Fe1 Mn2 Pt3 (Pmmm) was studied in PBEsol (remark: not the ground state), where its mass per unit volume equals 14.88 g/cc, its mean nearest-neighbour distance equals 2.667 Å, its unit-cell parameter a equals 2.781 Å, its length of lattice vector b equals 3.628 Å, its unit-cell parameter c equals 8.302 Å and its mean bond length between the Pt site and its 12 nearest neighbours equals 2.706 Å.
In3Sn (I4/mmm) was studied in AM05, where its average DOS within approximately ±0.2 eV of the Fermi level equals 0.425 states/eV per atom and its average electron speed at the Fermi level equals 12.01 10⁵ m/s.
Within PET-OMat-S (machine-learned potential), Bi1 Cs2 F6 Rb1 (Fm$\bar{3}$m) ((001) plane strained biaxially by +0.8%) is found to have a cell volume per atom of 25 Å3/atom. In experiments on unstrained Bi1 Cs2 F6 Rb1 (Fm-3m), the volume is 22.96 Å³/atom (diffraction).
hafnium nitride (P6$_3$/mmc) ((0001) plane strained biaxially by -3%) was studied in PET-MAD-S 1.6 (machine-learned potential), where its E$_{strain}$ equals 37.84 meV per atom and its mean in-plane stress σ$_∥$ (positive = tensile) equals -19.02 GPa.
Li6 Mo1 O8 Si1 (Pm) ((001) plane strained biaxially by +1.5%) was studied in PBE0@PBE, where its calculated lowest direct bandgap equals 5.443 eV.
Within PBE0@PBE, tungsten ditelluride (R3m) is found to have a calculated band gap of 1.9 eV. Experimentally, WTe2 (1T') has a band gap of 0.06 eV (monolayer, film, epitaxial, approximate, spin-orbit gap, STS and ARPES).
nickel diantimonide (Pnnm) ((010) plane strained biaxially by -0.5%) was studied in LDA, where its cell volume per atom equals 20 Å3/atom. As measured, unstrained NiSb2 (Pnnm) has a volume of 19.00 Å³/atom (diffraction).
Br1 F1 Rb2 (P4/mbm) was studied in r2SCAN+D3(BJ)-ATM, where its ε$_∞$ (isotropic average) equals 2.291.
C2 Ni3 Ru3 Sc2 (P$\bar{4}$m2) was studied in revPBE, where its average DOS within approximately ±0.2 eV of the Fermi level equals 0.656 states/eV per atom.
Within PBEsol, Al1 Ba1 H1 Si1 (P3m1) ((0001) plane strained biaxially by -0.8%) is found to have an E$_{strain}$ of 1.210 meV per atom and a mean in-plane stress σ$_∥$ (positive = tensile) of -1.207 GPa.
Within PBE+D3(BJ), gallium(II) sulfide (P6$_3$mc) is found to have a mass per unit volume of 3.892 g/cc, a mean nearest-neighbour distance of 2.355 Å, a unit-cell parameter a of 3.607 Å, a unit-cell parameter c of 30.83 Å and a shortest distance between gallium and a neighbouring atom of 2.355 Å. As measured, GaS (P63/mmc) has a density of 3910 kg/m³.
Within PBE, RuIrNiCu (Pmm2) (-1.5% uniaxial strain along [100]) is found to have a cell volume per atom of 13 Å3/atom.
SnSiO4 (Cmmm) (-0.5% uniaxial strain along [100]) was studied in PBE, where its static dielectric constant κ equals 14.
Within r2SCAN, a 2D sheet of Mo2 S1 Se3 Te4 W2 (isotropic in-plane strain of +1.5%) is found to have an electron effective mass m* of 0.43 m_e.
zinc-blende GaP (F-43m) was studied in PET-OMat-S (machine-learned potential) (remark: without LO-TO splitting), where its highest optical phonon frequency at Γ equals 346 cm^-1. Measurements on it find a highest zone-centre phonon of 364.8 cm⁻¹ (far-infrared ellipsometry).
Mo3 N4 V1 (P2/m) (with the lattice vectors of NbMo$_3$N$_4$) was studied in r2SCAN, where its mean nearest-neighbour distance equals 2.163 Å and its mean bond length between the V site and its 6 nearest neighbours equals 2.145 Å.
Within r2SCAN, ferroelectric lithium niobate ((10$\bar{1}$0) plane strained biaxially by +2.4%) is found to have a calculated lowest direct bandgap of 3.739 eV. Measurements on unstrained LiNbO3 (R3c) find a smallest direct gap of 3.9 eV (single crystal, 298 K, direct transition).
Within WC, ordered Ta$_{0.5}$Nb$_{0.5}$Al$_3$ (Cmmm) is found to have an average DOS within approximately ±0.2 eV of the Fermi level of 0.136 states/eV per atom.
A sheet of Mo2SSe3 (+1% uniaxial strain along a shortest lattice vector) was studied in Stillinger-Weber (force field), where its lowest zone-centre optic mode frequency (negative when imaginary) equals 124.1 cm^-1.
C1 Ge1 Si2 (P3m1) ((0001) plane strained biaxially by +1%) was studied in GFN1-xTB (tight binding), where its cell volume per atom equals 17 Å3/atom.
pretulite (scandium phosphate) (uniaxial ε_[110] = +1.5%, ε$_⊥$ = 0) was studied in PBEsol (remark: doubtful), where its electron effective mass m* equals 2.45 m_e.
Within PBEsol, FePtNi6 (Pmm2) (+0.5% biaxial strain in the (001) plane) is found to have a maximum first-shell bond length around iron of 2.530 Å and an out-of-plane strain ε$_⊥$ for the (001) orientation of -0.459 %.
Within SevenNet-0 (machine-learned potential), Au1 P3 Zn1 (C2/m) is found to have a cell volume per atom of 19 Å3/atom.
Within PBE, Cd7S6Se (R3m) (-1.5% biaxial strain in the (0001) plane) is found to have a cell volume per atom of 26 Å3/atom.
Within PET-OMat-S (machine-learned potential), ordered GaTe$_{0.5}$S$_{0.5}$ (Fmmm) (external pressure of 4 GPa) is found to have a cell volume per atom of 23 Å3/atom.
Within LDA, sodium thioarsenate (P$\bar{4}$3m) (with the lattice vectors of Na$_3$TaS$_4$) is found to have a calculated lowest direct bandgap of 2.629 eV.
Within r2SCAN+rVV10, ordered MgS$_{0.5}$Se$_{0.5}$ (P$\bar{4}$m2) ((001) in-plane biaxial strain of +2%, no out-of-plane cell relaxation) is found to have an E$_{strain}$ of 6.993 meV per atom and a mean in-plane stress σ$_∥$ (positive = tensile) of 2.244 GPa.
Within revTPSS, gallium nitride is found to have a cell volume per atom of 12 Å3/atom. Experiment gives it a volume of 11.52 Å³/atom (diffraction).
Au3 Pd1 (P$\bar{6}$m2) was studied in LDA, where its bulk modulus equals 197 GPa.
Within PBE, rock salt zinc oxide (Fm$\bar{3}$m) ([110], [001] shear strain component = +3%) (remark: without LO-TO splitting) is found to have a highest optical phonon frequency at Γ of 214 cm^-1. In experiments on ZnO (P63mc), the highest zone-centre phonon is 552 cm⁻¹ (the silent B1 mode, at 10 K, by inelastic neutron scattering, on a single crystal).
Within PBE+D3(BJ), Mo1 Nb1 S3 Se1 (P3m1) (external pressure of 6 GPa) is found to have a cell volume per atom of 17 Å3/atom.
Within PBEsol, Ag1 Al1 Cu1 (Pmmm) is found to have a lowest zone-centre optic mode frequency (negative when imaginary) of -69.18 cm^-1.